DFT results

Compound & Space group & Case & Method & Remark & Result & experiment \\
\hline
TiHfS$_2$Se$_2$ & Pm, monoclinic & - & DFT-LDA & doubtful: it includes the strain energy of another functional's geometry & heat of formation -1.39 eV/atom & - \\
Sn$_3$Zn$_2$Mg$_2$GeO$_{12}$ & R3, rhombohedral & - & DFT (PBE) & - & effective mass of electrons 0.24 m0 & - \\
r-BN & - & 2D sheet, 1 layer thick & HSE06@PBE & - & theoretical band-gap energy 5.64 eV & BN (R3m): optical gap = 6.15 eV (film, 1 layer, 4 K, deep-UV reflectance contrast) \\
Cd$_2$GeSiO$_6$ & R3, rhombohedral & - & MACE-MPA-0 (machine-learned potential) & - & C$_{44}$ 28.62 GPa; highest Γ-point phonon frequency of the simulation cell 698.8 cm⁻¹; Hill-averaged Poisson ratio 0.340; polycrystalline longitudinal sound velocity 6.018 km s⁻¹; shear sound speed (polycrystalline) 2.966 km s⁻¹; Debye temperature (elastic) 442.2 K & - \\
AlInPSb & R3m, rhombohedral & (11$\bar{2}$0) facet, slab thickness = 8.5 Å & HSE06@PBE & - & E$_{vac}$ − E$_{VBM}$ 5.39 eV & - \\
PdRu$_3$ & Pm$\bar{3}$m, cubic & - & DFT (PBEsol) & - & bulk modulus 309 GPa & - \\
InAl$_3$ & I4/mmm, tetragonal & Pb replacing Al (site 2 of 2), site fraction 1/24 & DFT (PBEsol) & - & DOS within ~0.4 eV of E$_F$ 0.445 states/eV per atom & - \\
CoFeBaAs$_2$ & I$\bar{4}$m2, tetragonal & - & DFT (PBE) & - & lattice constant a 3.925 Å; cell length c 12.89 Å; density 6.722 g/cm^3; average nearest-neighbor distance 2.545 Å; closest atom–atom distance 2.330 Å & - \\
NbTaP$_2$ & Pc, monoclinic & - & PET-MAD-S 1.6 (machine-learned potential) & - & cell volume per atom 15.9 Å^3/atom & - \\
AlGaN$_2$ & P3m1, trigonal & C replacing N (site 3 of 6), site fraction 1/24 & RPBE & doubtful: the moment doesn't fit the electron count, so bands are partly filled on this k-mesh & total spin moment per cell 0.750 μ_B; largest local spin magnetic moment μ$_{spin}$ 0.137 μ_B & - \\
AlGa$_3$P$_2$As$_2$ & Cm, monoclinic & (010) facet, slab thickness = 8.0 Å & MS2 & doubtful: it includes the strain energy of another functional's geometry & E$_{surf}$ 0.81 J/m2 & - \\
AuSb$_2$ & Pa$\bar{3}$, cubic & (001) facet, slab thickness = 6.7 Å & r2SCAN+rVV10 & - & DOS within ~0.2 eV of E$_F$ 0.583 states/eV per atom & - \\
SnPbSe$_2$ & R$\bar{3}$m, rhombohedral & neutral Pb-on-Sn antisite defect, 28-atom simulation cell & DFT (PBE) & - & theoretical E$_{LUMO}$ − E$_{HOMO}$ 0.081 eV & - \\
TiSi2-type TiGe$_2$ & - & neutral Ti vacancy, 36-atom simulation cell & DFT-LDA & - & DOS within ~0.4 eV of E$_F$ 0.440 states/eV per atom & - \\
Ge4STe3 & Pm & neutral Ge-on-Te antisite (site 3 of 3), 32-atom cell, from the pure elements & MACE-MPA-0 (machine-learned potential) & - & E$_{form}$ 1.06 eV & - \\
HfNI & - & Te replacing I in a sheet, site fraction 1/8 & vdW-DF2 & - & theoretical largest energy gap near the Fermi level 0.398 eV; theoretical E$_{LUMO}$ − E$_{HOMO}$ 0.000 eV & - \\
TaTiSr$_2$O$_6$ & P4/mmm, tetragonal & Sn replacing Ti, site fraction 1/4 & revPBE & doubtful: it includes the strain energy of another functional's geometry & substitutional energy 6.25 eV & - \\
PbRu3O8 & Cmmm & neutral O interstitial, 24-atom cell, from the pure elements & MACE-MPA-0 (machine-learned potential) & - & E$_{form}$ 0.98 eV & - \\
orthorhombic RuB$_2$ & - & P replacing B, site fraction 1/16 & DFT (PBE) & - & DOS within ~0.4 eV of E$_F$ 0.289 states/eV per atom & - \\
δ-WN & P$\bar{6}$m2, hexagonal & - & DFT (PBEsol) & - & lattice constant a 2.845 Å; cell length c 2.876 Å; density 16.30 g/cm^3; average nearest-neighbor distance 2.183 Å; closest atom–atom distance 2.183 Å & a = 2.893, c = 2.826 Å (simple hexagonal, 298 K), density = 15940 kg/m³, or 15.94 g/cm³ (hexagonal) \\
chalcopyrite GaCuSe$_2$ & - & (110) facet, slab thickness = 9.9 Å & HSE06 hybrid DFT & - & theoretical band-gap energy 2.05 eV & bulk GaCuSe2 (I-42d): band gap = 1.68 eV (bulk) \\
Mo4S3Se4Te & P3m1 & neutral Mo-on-S antisite (site 1 of 3), 36-atom cell, from the pure elements & rev-vdW-DF2 & - & E$_{form}$ 5.03 eV & - \\
HfZrCN & R3m & - & DFT-LDA & - & DOS within ~0.4 eV of E$_F$ 0.234 states/eV per atom & - \\
Li$_3$Na$_3$Cl$_4$Br$_2$ & C2/m, monoclinic & - & DFT (PBEsol) & doubtful & hole conductivity effective mass (directional harmonic mean) 1.711 m0 & - \\